Task: estimate the PBE result for a Sb atom occupying a Te lattice site (site 4 of 4) in Cd5SeTe4 (R3m, No. 160) (25% Sb doping).
Answer: lattice constant a 4.557 Å, length of lattice vector c 57.80 Å, average of the 4 shortest interatomic distances from the doping site 2.868 Å and relative change in mean atomic volume -0.713 %

Q: What does PBE+D3(BJ) give for a P atom occupying a Te lattice site in MoSeTe (P-6m2, No. 187) (sublattice concentration 1/8)?
A: The substitution energy is 0.37 eV.

Q: What does PBE give for the (11-20) face of In2GaAs3 (P3m1, No. 156) (6.4 Å thick film)?
A: The mean nearest-neighbour (NN) spacing is 2.573 Å, the z_max − z_min of the slab's atomic positions is 4.916 Å and the separation of the closest pair of atoms is 2.457 Å.

Q: What does PBE give for a Bi atom occupying a Ti lattice site in titanium mononitride (sublattice concentration 1/16)?
A: The D(E) averaged from about 0.4 eV below to about 0.4 eV above EF is 0.382 states/eV per atom.

Task: estimate the PET-MAD-S 1.6 (machine-learned potential) result for InGa2Al3N6 (Cm, No. 8).
Answer: V/N 11.5 A^3/atom

Task: estimate the PBEsol result for a C atom occupying a N lattice site (site 2 of 3) in HfZrTiN3 (C2, No. 5) (sublattice concentration 1/15).
Answer: substitution energy 1.78 eV

Q: What does PBEsol give for BiRuO3 (R3c, No. 161)?
A: The isotropic shear modulus μ (Hill approximation) is 67.24 GPa, the Hill-averaged Young's modulus is 181.5 GPa, the elastic constant C11 is 313.9 GPa, the elastic constant C12 is 215.8 GPa, the elastic constant C13 is 133.5 GPa and the elastic constant C33 is 257.2 GPa.

Task: estimate the LDA result for a Mn atom occupying a W lattice site in WRe (Cmmm, No. 65) (12.5% Mn doping).
Answer: D(E) averaged from about 0.4 eV below to about 0.4 eV above EF 0.862 states/eV per atom, near-EF spin polarization 5.54 %, total spin moment per cell 2.433 μ_B and maximum spin magnetic moment on a single atom 2.323 μ_B

Q: What does PBE give for a Ga atom occupying a Zn lattice site (site 5 of 5) in Zn5S4Se (Cm, No. 8) (sublattice concentration 1/15)?
A: The lattice constant a is 6.773 Å, the lattice parameter b is 3.909 Å, the length of lattice vector c is 16.18 Å, the average of the 4 shortest interatomic distances from the doping site is 2.524 Å and the relative change in mean atomic volume is 1.672 %.

Q: What does PBE give for Ga3Al2PSbAs3 (Cm, No. 8)?
A: The mean As–neighbor distance (4 nearest neighbors) is 2.495 Å and the mean Sb–neighbor distance (4 nearest neighbors) is 2.644 Å.

Q: What does LDA (VWN) give for an In atom occupying a Sn lattice site (next to 3 Si and 1 Sn) in Sn2Si3 (C2/m, No. 12) (12.5% In doping)?
A: The calculated energy of the lowest unoccupied state relative to the highest occupied state is 0.000 eV.

Q: What does optB88-vdW give for a sheet of Cu2WS2Se2 (Cmm2) (1 layer) (remark: doubtful)?
A: The electron affinity χ is 4.18 eV.

Task: estimate the PBE+D3(BJ) result for neutral Al on the S site in Al2SeS (P-6m2, No. 187) (32-site supercell) (remark: doubtful: the moment doesn't fit the electron count, so bands are partly filled on this k-mesh).
Answer: calculated energy of the lowest unoccupied state relative to the highest occupied state 0.000 eV

Task: estimate the HSE06@PBE result for an ultrathin sheet of WMoS3Se (Cm, No. 8) (1 monolayer) (remark: doubtful).
Answer: electron affinity χ 3.80 eV

Q: What does LDA give for the (11-20) face of GaAl3As4 (R3m, No. 160) (6.0 Å thick film)?
A: The electron affinity χ is 5.24 eV.

Q: What does LDA give for a neutral vacancy on the Sc sublattice in ScCu2AlO4 (P-3m1, No. 164) (32-site supercell)?
A: The calculated maximum gap around the Fermi energy is 1.857 eV and the calculated energy of the lowest unoccupied state relative to the highest occupied state is 0.000 eV.

Q: What does r2SCAN give for Mg3In2SiO8 (P1, No. 1)?
A: The lattice constant a is 3.276 Å, the lattice parameter b is 5.798 Å and the length of lattice vector c is 8.547 Å.

Task: estimate the r2SCAN result for the (100) face of SnSi3 (Pmn2_1, No. 31) (6.0 Å film with H-terminated surfaces).
Answer: centre-to-centre vertical distance between the film's highest and lowest atoms other than hydrogen 4.159 Å and minimum interatomic distance excluding H atoms 2.340 Å

Task: estimate the revPBE result for the (11-20) face of AlBN2 (R3m, No. 160) (8.6 Å thick film).
Answer: ionisation energy 4.92 eV

Q: What does PBE give for CuAu-ordered AlGaAs2?
A: The calculated maximum gap around the Fermi energy is 0.852 eV and the calculated energy of the lowest unoccupied state relative to the highest occupied state is 0.852 eV.

Task: estimate the PBEsol result for a vanadium atom occupying a Ti lattice site in MgTiN2 (Pnma, No. 62) (25% V doping) (remark: doubtful: the moment doesn't fit the electron count, so bands are partly filled on this k-mesh).
Answer: total spin moment per cell 0.754 μ_B and maximum spin magnetic moment on a single atom 0.492 μ_B

Task: estimate the PET-OMat-S (machine-learned potential) result for Si3Ge5 (P-43m).
Answer: enthalpy of formation 0.02 eV/atom

Task: estimate the HSE06@PBE result for RbH2CdOI3 (Cc).
Answer: calculated band-gap energy 3.63 eV

Task: estimate the EAM (force field) result for the (0001) face of chi-WCo3 (4.1 Å thick film).
Answer: specific surface energy 1.79 J/m^2

Task: estimate the PBEsol result for neutral S on the Se site in a sheet of HfSSe (supercell of 36 atoms at an in-plane biaxial strain of +2.4%).
Answer: thickness between the outermost atoms 2.934 Å, mean outward relaxation of the nearest neighbours around the defect -0.018 Å and maximum host-atom displacement 0.024 Å

Q: What does PBE+D3(BJ) give for In4Te3S (Pm, No. 6) (remark: doubtful: the gap is so narrow that the bands may be inverted)?
A: The average electron effective mass is 0.13 m_e.

Task: estimate the r2SCAN+rVV10 result for Sn2S2SeTe (P3m1, No. 156).
Answer: D(E) averaged from about 0.4 eV below to about 0.4 eV above EF 0.215 states/eV per atom

Q: What does HSE06 give for the (11-20) face of In3P2As (P3m1, No. 156) (8.3 Å thick film)?
A: The electron affinity χ is 3.63 eV.

Q: What does LDA give for an ultrathin sheet of AuAsP2Se7 (C2, No. 5) (N = 2 layers) (remark: doubtful)?
A: The ionisation energy is 4.70 eV.

Task: estimate the PBE result for the (11-20) surface of BaHfS3 (P3m1) (4.4 Å film).
Answer: calculated smallest direct gap 2.904 eV

Q: What does PBEsol give for rutile titania (P4_2/mnm, No. 136)?
A: The lattice constant a is 4.594 Å, the length of lattice vector c is 2.941 Å, the calculated density is 4.274 g/cc, the mean nearest-neighbour (NN) spacing is 1.943 Å and the separation of the closest pair of atoms is 1.943 Å.
In experiments on it, a = 4.594 Å (rutile) and the density is 4.24 g/cm³ (rutile, specific gravity of mineral).

Q: What does PBE give for a S atom occupying a Te lattice site (next to 2 Hf and 1 Te) in a sheet of hafnium pentatelluride (3.33% S doping) (remark: doubtful: the k-points may have missed a band edge, or a crossing of bands)?
A: The electron affinity χ is 4.34 eV.